DFT results

compound; space group; functional; remark; result; experimental value
perovskite potassium cobalt trifluoride; Pm-3m; r2SCAN+U; -; average volume per atom 13.4 Å3/atom; volume = 13.49 Å³/atom (diffraction)
Fe7Ti9O24; P1; r2SCAN+U+rVV10; the magnetic order is undecided; "highest magnetic moment on any atom 3.41 μB; saturation magnetisation μ_0M_s 0.00 T; E(lowest non-FM order) − E(FM) -3 meV per magnetic atom"; -
V2AlB2; Cmmm; DFT-r2SCAN; -; average volume per atom 10.2 Å3/atom; -
Li2SeBr6; R-3; DFT-HSE06; -; calculated band gap 3.19 eV; -